Formula	Symmetry	System	experiment	Functional	Calculated smallest direct gap [eV]
MgSiN2	R-3m	(11-20) surface, 4.2 Å film	MgSiN2 (Pna21): smallest direct gap 6.35 eV (film, optical transmittance)	PBE	0.438